DFT results

Ca1 O6 V2 (space group C2/m, No. 12), Ge-for-O substitution (site 3 of 3), substituted fraction x = 1/18 | HSE06 (remark: doubtful) | calculated largest energy gap near the Fermi level: 2.643 eV
F5 Ga1 Ti1 (space group C2/c, No. 15) | HSE06 (remark: doubtful) | calculated largest energy gap near the Fermi level: 2.639 eV
H4 I2 O2 Sr1 (space group C2/m, No. 12), Br-for-I substitution, substituted fraction x = 1/6 | HSE06 | calculated largest energy gap near the Fermi level: 5.261 eV | calculated E_gap (HOMO-LUMO): 5.261 eV
Rb2TiBr6 (space group Fm-3m) | HSE06 | calculated largest energy gap near the Fermi level: 2.629 eV | calculated E_gap (HOMO-LUMO): 2.629 eV
In2 O6 V1 Zn1 (space group P1, No. 1), neutral vanadium on the In site (site 1 of 2), supercell size: 30 atoms | HSE06 (remark: doubtful) | calculated largest energy gap near the Fermi level: 2.344 eV
Al2 Ca3 O6 (space group I4/mmm, No. 139) | HSE06 | calculated largest energy gap near the Fermi level: 4.210 eV | calculated E_gap (HOMO-LUMO): 4.210 eV
Mg2NiBr6 (space group C2/m), Cl substituting for Br (next to 2 Mg and 1 Ni), 1 in 18 | rVV10 | calculated largest energy gap near the Fermi level: 1.966 eV | calculated E_gap (HOMO-LUMO): 0.947 eV
Bi1 Cs1 Na2 (space group P-3m1, No. 164), neutral Na monovacancy (6-fold site), supercell size: 32 atoms | r2SCAN | calculated largest energy gap near the Fermi level: 0.403 eV | calculated E_gap (HOMO-LUMO): 0.000 eV
orthorhombic InS, Pd-for-S substitution, substituted fraction x = 1/16 | HSE06 | calculated largest energy gap near the Fermi level: 1.414 eV | calculated E_gap (HOMO-LUMO): 1.414 eV; vs experiment: undoped InS (β, orthorhombic, Pnnm): band gap = 2.07 eV (indirect)
F5 H2 K2 O1 V1 (space group C2/c, No. 15) | HSE06 (remark: doubtful) | calculated largest energy gap near the Fermi level: 3.588 eV
KNbO3 (space group P4mm) | rev-vdW-DF2 | calculated largest energy gap near the Fermi level: 1.561 eV | calculated E_gap (HOMO-LUMO): 1.561 eV
GaAlPSb (space group Pm), Se substituting for P (site 1 of 2), 1 in 8 | HSE06 | calculated largest energy gap near the Fermi level: 0.932 eV | calculated E_gap (HOMO-LUMO): 0.000 eV
Cd4Se3Te (space group P3m1), neutral Cd-on-Te antisite (site 1 of 2), 48-atom cell | PBEsol (remark: doubtful: the moment doesn't fit the electron count, so bands are partly filled on this k-mesh) | calculated largest energy gap near the Fermi level: 0.247 eV | calculated E_gap (HOMO-LUMO): 0.000 eV
SiO2 (space group C2/c), Re substituting for Si (site 1 of 2), 1 in 18 | PBEsol | calculated largest energy gap near the Fermi level: 2.913 eV | calculated E_gap (HOMO-LUMO): 0.874 eV; vs experiment: undoped SiO2 (phase not stated): band gap = 9.0 eV (indirect)
MgHg2Te3 (space group Imm2) | mBJ | calculated largest energy gap near the Fermi level: 0.937 eV | calculated E_gap (HOMO-LUMO): 0.937 eV
ordered In0.75Al0.25Sb (space group I-42m, No. 121), Cd-for-In substitution (site 2 of 2), substituted fraction x = 1/12 | r2SCAN | calculated largest energy gap near the Fermi level: 0.505 eV | calculated E_gap (HOMO-LUMO): 0.000 eV
Ga2PAs (space group Pm), Sn substituting for P (site 1 of 4), 1 in 8 | HSE06 | calculated largest energy gap near the Fermi level: 0.652 eV | calculated E_gap (HOMO-LUMO): 0.000 eV; vs experiment: undoped Ga2PAs (alloy, F-43m): band gap = 2.0 eV (300 K)
ZnO (space group F-43m), Ag substituting for Zn, 1 in 16 | r2SCAN+rVV10 | calculated largest energy gap near the Fermi level: 0.775 eV | calculated E_gap (HOMO-LUMO): 0.000 eV; vs experiment: undoped ZnO (zinc blende, F-43m): band gap = 3.27 eV
Al1 Ir1 Mg1 Zr1 (space group F-43m, No. 216) | DD-r2SCANH | calculated largest energy gap near the Fermi level: 1.393 eV | calculated E_gap (HOMO-LUMO): 1.393 eV
Cs2TlTiCl6 (space group R-3), neutral Cs vacancy, 30-atom cell | r2SCAN50 (remark: doubtful) | calculated largest energy gap near the Fermi level: 3.551 eV
Ni3 O7 Zn1 (space group R-3, No. 148) | LDA | calculated largest energy gap near the Fermi level: 0.717 eV | calculated E_gap (HOMO-LUMO): 0.717 eV
In1 La1 O3 (space group P21/m, No. 11), neutral O monovacancy (site 3 of 3), supercell size: 30 atoms | HISS | calculated largest energy gap near the Fermi level: 2.977 eV | calculated E_gap (HOMO-LUMO): 2.977 eV
Cd6 S1 Se2 Te3 (space group C222, No. 21), I-for-Se substitution, substituted fraction x = 1/4 | HSE06 | calculated largest energy gap near the Fermi level: 1.303 eV | calculated E_gap (HOMO-LUMO): 0.000 eV
Gd1 O4 V1 (space group I41/amd, No. 141), Pt-for-vanadium substitution, substituted fraction x = 1/6 | HSE06 (remark: doubtful) | calculated largest energy gap near the Fermi level: 2.027 eV
S1 Se1 (space group P212121, No. 19), Br-for-S substitution (site 2 of 2), substituted fraction x = 1/16 | HSE06+D3(BJ) | calculated largest energy gap near the Fermi level: 1.503 eV | calculated E_gap (HOMO-LUMO): 1.503 eV | total spin magnetic moment of the cell: 1 μB | maximum atom-resolved spin moment: 0.429 μB
Ca2BiAsO6 (space group Cmc21), Sb substituting for Bi, 1 in 4 | DD-PBE0 | calculated largest energy gap near the Fermi level: 5.146 eV | calculated E_gap (HOMO-LUMO): 5.146 eV
As2 Ba2 Mn2 O1 (space group C2/m, No. 12) | DD-r2SCANH | calculated largest energy gap near the Fermi level: 1.609 eV | calculated E_gap (HOMO-LUMO): 1.609 eV | maximum atom-resolved spin moment: 3.939 μB
ordered Zr0.5Ti0.5FeIrAl (space group P-4m2, No. 115), neutral Ir monovacancy, supercell size: 32 atoms | HSE06 | calculated largest energy gap near the Fermi level: 1.304 eV
Nb1 O4 V1 (space group C2/c, No. 15), neutral O monovacancy (3-fold site), supercell size: 24 atoms | r2SCAN | calculated largest energy gap near the Fermi level: 0.486 eV | calculated E_gap (HOMO-LUMO): 0.486 eV
Zr2Sn2S5Se3 (space group P3m1), P substituting for S (site 4 of 5), 1 in 20 | PBE0 (remark: doubtful) | calculated largest energy gap near the Fermi level: 1.022 eV
ordered In0.25Ga0.75As (space group P3m1, No. 156) | HSE06 | calculated largest energy gap near the Fermi level: 0.770 eV | calculated E_gap (HOMO-LUMO): 0.770 eV; vs experiment: In0.25Ga0.75As (alloy, F-43m): band gap = 1.18 eV (film, strained on GaAs, optical measurement)
wurtzite InP | DD-PBE0 | calculated largest energy gap near the Fermi level: 1.228 eV | calculated E_gap (HOMO-LUMO): 1.228 eV; vs experiment: InP (P63mc): band gap = 1.42 eV (nanostructure, 300 K, photoluminescence)